Simulation summary

1. intermetallic Pd₁₁Tl₅ (I4/mmm, tetragonal): DFT-r2SCAN mass per unit volume 13.29 g/cm^3, E_coh 3.71 eV per atom, density of states at the Fermi level 0.265 per eV per atom
2. sulfur-doped CuI with a dopant concentration of 10^16.5 cm⁻³, grown at 340 °C and anion share 0.75: VASP (PBEsol with hybrid band edges) log10 of the hole concentration in cm⁻³ 19.11, acceptor binding energy 0.327 eV, log10 of the compensating charge density in e/cm³ 18.04, log10 concentration at the solubility limit (at./cm³) 18.29, chemical potential excess over saturation -0.110 eV
3. InAs deformed to +0.6% strain: VASP (mBJ) log₁₀ C_eeh (direct) -27.15 cm⁶/s, log10 of the direct hole Auger coefficient C_p -27.65 cm⁶/s, min(ΔE_ΓX, ΔE_ΓL) 1.04 eV
4. hcp Y (P63/mmc), (10-10) surface: DFT-PBE γ_surf 0.97 J/m^2
5. Tl knocked out of GaAs at +1% strain: PBEsol Born-Oppenheimer dynamics with relativistic knock-on kinematics incident-electron energy threshold for knock-on damage 485 keV
6. intermetallic CaLuRh₂ (331) (Fm3̄m, cubic): DFT-r2SCAN γ_surf 1.42 J/m^2
7. Na₂CdSiO₄ (I4̄, tetragonal), neutral vacant Cd site: DFT-PBEsol ΔM_tot per vacancy 1.96 μB
8. rock-salt ZrS (Fm-3m): DFT-r2SCAN heat of formation -1.56 eV per atom
9. potassium holmium aluminum carbide KHo₂Al₇C₇ (P6̄m2, hexagonal): DFT-r2SCAN cell volume per atom 13.2 A^3/atom
10. GaTi4VO12 (Cmm2): DFT-HSE06 calculated electronic band gap 2.56 eV
11. TaVO5 (Pnma): DFT-r2SCAN total magnetic moment per atom 0.00 μB/atom
12. Ca₂(PF₆)₂ClF (P1̄, triclinic): PBEsol, at the excited state's structure E_CBM − E(Ce³⁺ 5d) 1.72 eV
13. orthorhombic sodium manganese dioxide: r2SCAN+U mass per unit volume 4.23 g/cm^3, decomposition energy ΔE_d (compound minus competing phases) -73 meV per atom; vs observed: density = 4.2 g/cm³ (β)
14. Pt₂O₃Cl₂ (I4₁, tetragonal): DFT-r2SCAN total magnetic moment per atom 0.00 μB/atom
15. beryllium-doped GaSb with a dopant concentration of 10^19.65 cm⁻³, grown at 700 °C and anion share 0.73: our DFT code (r2SCAN) (remark: in holes, at the solubility limit) doping limit in cm⁻³ (log10) 20.54
16. lithium indium fluoride LiInF₄ (Pbcn, orthorhombic): r2SCAN+rVV10 (remark: or more) largest principal effective mass of holes 50 mₑ
17. 10^20.25 cm⁻³ B-doped Si after growth at 900 °C in 10^0 bar of hydrogen followed by an anneal at 725 °C: VASP (PBEsol with hybrid band edges) log10 of the hole concentration in cm⁻³ 20.25, log10 of the compensating charge density in e/cm³ 13.75, chemical potential excess over saturation 0.434 eV
18. thallium bismuth oxide TlBiO₂ (P2₁/m, monoclinic): DD-r2SCANH with spin-orbit coupling calculated electronic band gap 2.33 eV
19. double perovskite Ba2ScTaO6 (Fm-3m): DFT-HSE06 calculated smallest direct band-gap energy E_g,dir 4.68 eV; vs observed: band gap = 4.66 eV (powder, diffuse reflectance)
20. thallium copper beryllium selenide TlCuBeSe₂ (Cccm, orthorhombic): r2SCAN+rVV10 calculated electronic band gap 1.02 eV
21. Sr₄P₆N₁₂S (I4̄3m, cubic): DFT-r2SCAN heat of formation -1.13 eV per atom
22. GaN with 15% AlN, doped with 10^15.3 cm⁻³ Sr, grown at 1250 °C with anion share 0.6 and 10^−2 bar of hydrogen, annealed at 800 °C: our DFT code (r2SCAN) (remark: hydrogen from H2 or its compound with the anion, whichever gives it the lower chemical potential) electronic chemical potential μ_e at T = 300 K 0.512 eV, acceptor binding energy 0.608 eV
23. MnV2O7 (C2), neutral O vacancy: r2SCAN+U ΔM_tot per vacancy 2 μB
24. Pb₃ZnTi₃Ge₂O₁₄ (P321, trigonal): DFT-r2SCAN cell volume per atom 13.8 A^3/atom